Simulation summary

[HSEsol, Reuss's bound, as under hydrostatic pressure] KAl3(SO4)2(OH)6 (space group R-3m): B0 = 56 GPa
[r2SCAN+D3] Bi2Ga4O9 (space group Pbam): B0 = 107 GPa [experiment: bulk modulus = 102 GPa (synchrotron powder XRD in diamond anvil cell)]
[PBEsol, Reuss's bound at 300 K, on the crystal relaxed again in that] C15 YAl2: B0 = 81 GPa [experiment: bulk modulus = 80 GPa]
[SCAN] anti-NiAs-type CrH: B0 = 96 GPa [experiment: bulk modulus = 248 GPa (298 K, DAC XRD compression)]
[PBEsol] SrIn2As2 (space group P63/mmc): B0 = 49 GPa
[r2SCAN+D3] CuSiO3·H2O (space group R-3): B0 = 101 GPa
[PET-OMat, Reuss's bound at 300 K, on a structure that the potential relaxed and DFT didn't] spinel ZnFe2O4 (space group Fd-3m): B0 = 151 GPa [experiment: bulk modulus = 182.4 GPa (franklinite, single crystal, adiabatic, synthetic crystal, ultrasonic)]
[BLYP] Ru: B0 = 271 GPa [experiment: bulk modulus = 320.8 GPa (298 K, isothermal)]